Calculated properties

[SevenNet-0+D3(BJ) (machine-learned potential)] vacancy-ordered double perovskite cesium platinum iodide: V/N = 40 Å³ per atom; vs measured: volume = 38.59 Å³/atom (diffraction)
[PBEsol+D3] ZnPb3O4 (space group P4mm), In substituting for Pb (site 3 of 3), 16.7% In: net spin magnetisation per cell = 0.991 Bohr magnetons, highest spin moment of any atom = 0.174 Bohr magnetons